DFT results

According to PET-OMat-S (machine-learned potential), ZrCrN2 (space group P4/mmm) has a bulk modulus B0 of 202 GPa.

At the LAK level, zinc-blende Si0.5Ge0.5 shows a bulk modulus B0 of 81 GPa.

According to SevenNet-l3i5 (machine-learned potential), KScSn2O6 (space group Amm2) has a bulk modulus B0 of 119 GPa.

According to SevenNet-l3i5 (machine-learned potential), ordered CaTi0.5Zr0.5O3 (space group P4/mmm) has a bulk modulus B0 of 167 GPa.

At the MACE-MPA-0 (machine-learned potential) level, Re3Ru5 (space group Pmm2) shows a bulk modulus B0 of 358 GPa.

According to SevenNet-0 (machine-learned potential), ordered Y3Sc0.5Al0.5N4 (space group C2/m) has a bulk modulus B0 of 161 GPa.

According to DFT (LDA), Al4P3As (space group I-42m) has a bulk modulus B0 of 85 GPa.

At the DFT-PBEsol level, Li2PtH4 (space group I4/mmm) shows a bulk modulus B0 of 36 GPa.

According to PET-OMat-S (machine-learned potential), Al3As2Sb (space group P3m1) has a bulk modulus B0 of 59 GPa.

At the PET-OMat-S (machine-learned potential) level, MgCd3Hg3Te7 (space group R3m) shows a bulk modulus B0 of 33 GPa.

According to PET-MAD-S 1.6+D3(BJ) (machine-learned potential), Cd4Hg2S5Te (space group P3m1) has a bulk modulus B0 of 56 GPa.

In the lab, YZn (Pm-3m) shows a bulk modulus of 64.2 GPa (single crystal, from single-crystal elastic constants). According to DFT-PBEsol, YZn (space group R-3m) has a bulk modulus B0 of 54 GPa.

According to PET-OMat-S (machine-learned potential), CeFeIrP2 (space group I-4m2) has a bulk modulus B0 of 99 GPa.

According to DFT-PBEsol, Y3Sc2N5 (space group R-3m) has a bulk modulus B0 of 181 GPa.

When Te (P3121) is measured, the bulk modulus is 23.3 GPa (298 K). At the PBE+D3(BJ) level, Te (space group Pm-3m) shows a bulk modulus B0 of 57 GPa.

According to RPBE, ordered Hg0.5Zn0.5Se0.5Te0.5 (space group R3m) has a bulk modulus B0 of 38 GPa.

In the lab, Si (Fd-3m) shows a bulk modulus of 98.8 GPa (isothermal). At the modified Tersoff (force field) level, diamond cubic Si shows a bulk modulus B0 of 101 GPa.

Experimentally, Pd (Fm-3m) has a bulk modulus of 195 GPa (fcc, 0 K). According to DFT-r2SCAN, face-centered cubic Pd has a bulk modulus B0 of 186 GPa.

At the PET-MAD-S 1.6+D3(BJ) (machine-learned potential) level, InGa6As7 (space group R3m) shows a bulk modulus B0 of 63 GPa.

According to DFT-PBEsol, ordered W0.5Mo0.5O3 (space group P4/mmm) has a bulk modulus B0 of 236 GPa.

According to PET-OMat-S (machine-learned potential), CoNi3Ge2Si2 (space group Pm) has a bulk modulus B0 of 156 GPa.

According to SevenNet-0+D3(BJ) (machine-learned potential), LaZnNO (space group P4/nmm) (remark: doubtful: the cell is unstable against strain in DFT) has a bulk modulus B0 of 70 GPa.

Experiment gives LaS (Fm-3m) a bulk modulus of 83 GPa (fcc). According to PW91, rock-salt LaS (space group Fm-3m) has a bulk modulus B0 of 80 GPa.

According to MACE-MPA-0 (machine-learned potential), BaCdC2O6 (space group R-3m) has a bulk modulus B0 of 65 GPa.

According to SevenNet-l3i5 (machine-learned potential), Na2ZnTaO4 (space group P-6m2) has a bulk modulus B0 of 63 GPa.

Experiment gives Ag (Fm-3m) a bulk modulus of 101.2 GPa (single crystal, from literature single-crystal elastic constants). According to DFT-PBE, Ag (space group Fm-3m) has a bulk modulus B0 of 91 GPa.

According to PBE+D3(BJ), BiSbTe2 (space group P3m1) has a bulk modulus B0 of 42 GPa.

At the PET-MAD-S 1.6 (machine-learned potential) level, GaY2BP4 (space group Pm) shows a bulk modulus B0 of 85 GPa.

According to EAM (force field), MgAg2 (space group Fd-3m) has a bulk modulus B0 of 79 GPa.

According to SevenNet-0 (machine-learned potential), Ti2TaWCo8 (space group R3m) has a bulk modulus B0 of 212 GPa.

According to PET-MAD-S 1.6 (machine-learned potential), OsPSb (space group Pmn21) has a bulk modulus B0 of 148 GPa.

In the lab, TiO2 (tetragonal) shows a bulk modulus of 206 GPa (293 K, polycrystal average from single-crystal data). According to SevenNet-l3i5 (machine-learned potential), TiO2(B) (space group C2/m) has a bulk modulus B0 of 174 GPa.